Simulation summary

MoSeTe [P63mc] | PBE+D3(BJ) | c13: 15.65 GPa | c33: 71.95 GPa | c44: 26.88 GPa | isotropic Poisson ratio (VRH): 0.193
hexagonal ordered InSe0.5S0.5 [P-6m2] | PBE+D3 | c13: 15.01 GPa | c33: 41.84 GPa | c44: 9.19 GPa | isotropic Poisson ratio (VRH): 0.287
tetragonal YAl4N5 [I4/mmm] | DFT (PBEsol) | c13: 135.4 GPa | c33: 414.1 GPa | c44: 178.2 GPa | isotropic Poisson ratio (VRH): 0.204 | isotropic aggregate VP: 9.661 km s⁻¹ | vt (polycrystal): 5.892 km s⁻¹
tetragonal TaSi2 [I4/mmm] | DFT (PBE) | c13: 102.0 GPa | c33: 408.8 GPa | c44: 182.9 GPa | isotropic Poisson ratio (VRH): 0.190 | isotropic aggregate VP: 6.446 km s⁻¹ | vt (polycrystal): 3.987 km s⁻¹; vs measured: TaSi2 (P6422): Poisson's ratio 0.19 (295 K, resonant ultrasound spectroscopy)